Simulation summary

r2SCAN predicts that Sr5Cu12HgSi6Se24 (space group C2, no. 5) has a V/N of 23.8 Å³ per atom. r2SCAN gives Na3PtO4 (space group I4/m) a V/N of 13.3 Å³ per atom. r2SCAN predicts that Ti2ReSi (space group Fm-3m, no. 225) has a V/N of 14.6 Å³ per atom. r2SCAN gives Ba2MgZnAs2F2 (space group P-4m2) a V/N of 22.3 Å³ per atom. HSE06 gives NH4Mg3AlSi3O10(OH)2 (space group P2_1, no. 4) a V/N of 10.0 Å³ per atom. r2SCAN gives AgInSe2 (silver indium selenide) (space group R-3m, no. 166) a V/N of 22.6 Å³ per atom. As measured, AgInSe2 (I-42d) has a volume of 27.00 Å³/atom (diffraction). r2SCAN+rVV10 predicts that W2SeS3 (space group R3m) has a V/N of 18.8 Å³ per atom. r2SCAN+rVV10 predicts that ScNbBi2 (space group Pmma) has a V/N of 25.9 Å³ per atom. r2SCAN gives LuTa3O9 (space group P2_1/m, no. 11) a V/N of 12.1 Å³ per atom. r2SCAN predicts that Na2TlVO4 (space group I-42m) has a V/N of 15.4 Å³ per atom. r2SCAN+rVV10 gives Tl4TiS4 (space group P2_1/m, no. 11) a V/N of 27.9 Å³ per atom. HSEsol predicts that Mg6Pd5HfBr36 (space group P321) has a V/N of 28.8 Å³ per atom. r2SCAN gives Ti4Ge3N8 (space group R-3m, no. 166) a V/N of 10.5 Å³ per atom. r2SCAN predicts that Tl4Ru4O13 (space group F-43m) has a V/N of 12.8 Å³ per atom. HSE06 gives La2Mo2O9 (LAMOX) (space group P1, no. 1) a V/N of 14.3 Å³ per atom. r2SCAN predicts that KTaSiO5 (space group C2/c, no. 15) has a V/N of 13.0 Å³ per atom.